Compound	Space group	Case	Functional	Result	measured
Hf₂TiSnC₂	P6₃/mmc, No. 194	-	r2SCAN, with independent particles	thin-film extinction coefficient (k) at λ = 248 nm 2.44; film RI at 248 nm 2.33	-
Be₂(NH₃)B₂N₂F₄	R3, No. 146	(0001) slab	r2SCAN+rVV10	surface formation energy 0.21 J/m²	-
Ca₂CdTe₃	P3̄m1, No. 164	-	r2SCAN meta-GGA	E_compound − E_competing phases 85 meV/atom	-
AlAsO₄	I4₁md, No. 109	-	Boltzmann equation in r2SCAN	fractional contribution of intermode tunnelling to κph at T = 300 K from the phonon Boltzmann equation in r2SCAN 1.78 %; anisotropy factor κ_lat(max)/κ_lat(min) at T = 300 K from the BTE with the r2SCAN meta-GGA 1.18; lattice thermal conductivity along the least conductive direction at 300 K (BTE, r2SCAN) 26.29 W m⁻¹ K⁻¹; mean relative phonon linewidth at 300 K (BTE, r2SCAN) 0.84 %; avg. lattice thermal conductivity (LTC) at 300 K with the r2SCAN meta-GGA 27.9 W m⁻¹ K⁻¹	-
In₂SiTe	I4̄2d, No. 122	temperature: 300, bands: hse06, carriers: electrons, doping: 19	AMSET without the carriers' screening of phonons (r2SCAN's bands fitted to HSE06's, with spin-orbit coupling)	Seebeck coefficient calculated with AMSET at 300 K and an electron concentration of 10¹⁹ cm⁻³ -60 μV K⁻¹; AMSET power factor at 300 K and optimal electron doping 6.3 μW/(cm K²); AMSET-calculated best-axis power factor (PF) at 300 K, maximized over electron concentration 6.6 μW/(cm K²); AMSET peak σS² along the most favourable axis divided by σS² along the least favourable axis at equal n-type doping and 300 K 1.1; peak dimensionless figure of merit for electron carriers at 300 K with an assumed phonon thermal conductivity κph 0.17	-
TlCu₃In₆SiTe₁₃	R3, No. 146	(101̄4) slab	r2SCAN+rVV10	surface formation energy 0.46 J/m²	-
TaV₂Se₆	P3̄1m, No. 162	-	r2SCAN+rVV10	formation enthalpy -0.90 eV atom⁻¹	-
FeO	Immm	double counting: following, bands: pbesol, kelvin: 600, wavelength: 633	PBEsol+DMFT at 600 K with no U on the anions, paramagnetic, at long wavelengths	static electronic refractive index (DFT+DMFT) 2.07	FeO (wüstite, Fm-3m): refractive index 2.32 (at 589 nm)
AlSi₇P₂	P3̄m1, No. 164	-	rev-vdW-DF2	mass density 2.32 g/cm³; E_compound − E_competing phases 63 meV/atom; N(EF) 0.04 per eV per atom	-
Be₂GaN	P6₃/mmc, No. 194	-	r2SCAN meta-GGA	net magnetization 0.00 μB/atom	-
Na₅AgP₂	Pmn2₁, No. 31	-	r2SCAN meta-GGA	shear modulus G 16 GPa; modulus of elasticity 41 GPa	-
HgCd3As2Br2	P2/m	-	r2SCAN+rVV10	theoretical band-gap energy 1.13 eV	-
CrTaO4	Cmmm	-	r2SCAN+U	shear modulus G 118 GPa; modulus of elasticity 304 GPa	CrTaO4 (alloy, P42/mnm): shear modulus 107 GPa, Young's modulus 268 GPa
CsHf₂Zr₄As₃Te₆	C2/m, No. 12	-	PBEsol, from the Fermi surface	average unscreened plasma frequency 2.91 eV	-
TaSi₂	Cccm, No. 66	-	r2SCAN meta-GGA	mass density 9.10 g/cm³; E_coh per atom 6.14 eV atom⁻¹; N(EF) 0.393 per eV per atom	TaSi2 (C40, P6222): density 9140 kg/m³
V2Mn5Co2Ga3	Immm	(001) surface	r2SCAN meta-GGA	surface formation energy 1.83 J/m²	-
Pb₂BiMgTiNbO₉	P3c1, No. 158	-	HSE06 hybrid DFT	theoretical smallest valence-to-conduction band separation at the same k-point 4.14 eV; theoretical E_gap with SO coupling 3.82 eV; mass density 7.90 g/cm³; E_compound − E_competing phases 30 meV/atom	-
MgCuP7	P213	-	r2SCAN meta-GGA	V/N 19.6 Å3/atom	-
HfTi₂Mo	F4̄3m, No. 216	(2 1 0) slab	GGA-PBEsol	surface formation energy 2.04 J/m²	-
ZnCoS2	Pmc21	(010) surface	r2SCAN meta-GGA	ionization energy 5.68 eV	-
Rb7Pb7O9(BO3)	R3	-	r2SCAN meta-GGA	net magnetization 0.00 μB/atom	-
CoRh₂O₄	P2₁/m, No. 11	-	r2SCAN+U	bulk elastic modulus 192 GPa	-
ScAlO₃	P2₁/c, No. 14	-	r2SCAN meta-GGA	net magnetization 0.00 μB/atom	-
BeGeN₂	Pmc2₁, No. 26	(0 1 0) slab	r2SCAN+rVV10	surface formation energy 1.46 J/m²	-